Calculated properties

[r2SCAN] Al2S3 (Cc): crystal density = 2.28 g/cc, cohesive energy (E_coh) = 4.45 eV per atom; vs measured: Al2S3 (P61): cohesive energy = 4.59 eV per atom (heats of formation); Al2S3 (wurtzite): density = 2.55 g/cm³
[r2SCAN+rVV10] RbLiHgCl4 (Ama2): formation energy per atom = -1.6 eV per atom
[PBE] ZrC (P63/mmc): net spin moment = 0.0 μ_B/atom
[PBEsol] Cs2ThBr6 (Fm-3m), compare: mixture: volume V from the PBE functional revised for solids (PBEsol) = 38.32 Å3/atom, PBEsol formation enthalpy ΔH_f at 0 K = -1.823 eV per atom
[HSE06] ZnCl2 (Pna21): calculated E_g (direct) = 5.59 eV
[r2SCAN+U] LiCoP2O7 (C2), element: Li: average binding energy of the Li atoms = 5.79 eV per atom, V_avg for 100% Li extraction = 5.79 V, volume change upon lithium uptake relative to the lithium-free structure = 0.0 %, average deinsertion voltage V_av (100% of Li removed) = 5.79 V
[optB86b-vdW] Zr2AgIn (I4/mmm): calculated energy band gap = 0.0 eV
[PBE] KCuTe (P63/mmc): cell volume per atom = 30 Å3/atom; vs measured: volume = 28.57 Å³/atom (diffraction)